Calculated properties

[PBEsol] AgIn in P4/mmm, +0.5% biaxial strain in the (100) plane: unit cell dimension c = 4.206 Å, density = 9.329 g cm⁻³, mean nearest-neighbour distance = 3.022 Å, shortest Ag nearest-neighbour distance = 3.022 Å, largest Ag–ligand distance in the first coordination shell = 3.092 Å, εzz (z normal to the (100) plane) = -0.923 %
[PBEsol] Sr2SnTiO6 in Fm-3m, at 5 GPa: unit cell dimension a = 7.888 Å, density = 5.925 g cm⁻³, mean nearest-neighbour distance = 2.107 Å, shortest Sr nearest-neighbour distance = 2.789 Å, largest Sr–ligand distance in the first coordination shell = 2.789 Å, dilatation ΔV/V = -2.720 %
[PBE] TiSn3S8, sheet, on the lattice of ZrSn3S8: calculated lowest direct band-gap energy E_dir = 0.979 eV
[rev-vdW-DF2] AlGa3N2Sb2 in Cm, No. 8: unit cell dimension a = 11.79 Å, unit-cell parameter b = 3.123 Å, unit cell dimension c = 9.222 Å, density = 5.622 g cm⁻³, mean nearest-neighbour distance = 2.152 Å, cell angle beta (conventional cell) = 118.0 degrees
[BLYP] Sr2BN2I in R-3m, No. 166 (remark: doubtful): hole effective mass (harmonic mean over directions) = 3.710 m_0
[SCAN] ThPdSn in F-43m: hole effective mass (harmonic mean over directions) = 0.269 m_0
[PBEsol] RbKO in P4/nmm, No. 129: electron effective mass m* = 0.40 m_0
[r2SCAN] Li2TaNbO6 in R3, at 1.5 GPa (remark: doubtful): electron effective mass m* = 1.31 m_0
[MACE-MPA-0 (machine-learned potential)] SiO2 in Ama2, No. 40, -2% (100) biaxial strain: cell volume per atom = 15.3 Å³/atom; vs measured: unstrained SiO2 (P3221): volume = 12.56 Å³/atom (298 K, diffraction)
[PBE] SrFeCO2 in P4/mmm, No. 123, FM: calculated bandgap = 0.00 eV
[PBEsol] ordered IrGe0.25Si0.75 in R3, No. 146, at the lattice parameters of Co4GeSi3: mean nearest-neighbour distance = 2.331 Å, mean distance d_avg of the 13 nearest atoms from the Ir site = 2.547 Å
[PBE] zinc-blende SiGe in F-43m: cell volume per atom = 22.0 Å³/atom
[LDA] antifluorite Mg2Si: shear modulus (VRH average) = 48.17 GPa, isotropic Young's modulus in the Voigt–Reuss–Hill (VRH) scheme = 113.6 GPa, elastic modulus C11 = 123.7 GPa, elastic modulus C12 = 26.70 GPa, elastic modulus C44 = 47.97 GPa, νH = 0.179; vs measured: shear modulus = 47.6 GPa (single crystal, isotropic average of measured single-crystal elastic constants), Young's modulus = 110 GPa (resonant ultrasound), C11 = 121 GPa (single crystal, 298 K, adiabatic), C12 = 22 GPa, C44 = 46.4 GPa (300 K), Poisson's ratio = 0.18
[HSE06@PBE] ordered GaP0.5As0.5 in P3m1, No. 156, +2.4% biaxial (0001) strain at constant perpendicular cell length: calculated bandgap = 1.26 eV; vs measured: unstrained GaP0.5As0.5 (alloy, F-43m): band gap = 2.0 eV (300 K)
[EAM (force field)] CuCo2 in P-3m1, No. 164: cell volume per atom = 11.4 Å³/atom
[PBEsol] delta-MoN in P6_3mc, No. 186: unit cell dimension a = 5.681 Å, unit cell dimension c = 5.631 Å, density = 9.280 g cm⁻³, mean nearest-neighbour distance = 2.134 Å, shortest N nearest-neighbour distance = 2.121 Å, largest N–ligand distance in the first coordination shell = 2.202 Å; vs measured: a = 5.725, c = 5.608 Å (hexagonal, superstructure cell with doubled axes); MoN (hexagonal): density = 9.18 g/cm³ (theoretical density)